formula	symmetry	functional	equilibrium volume at room temperature (SCPH, r2SCAN-corrected MLIP) [Å3/atom]	degree of anharmonicity at room temperature (SCPH, machine-learned potential corrected to r2SCAN+rVV10)	measured
ZrSnS3	Pnma	self-consistent phonons (a learned potential corrected by r2SCAN+rVV10, on DFT's structure as the potential relaxed it when warm)	24.25	0.24	volume = 23.63 Å³/atom (295 K, diffraction)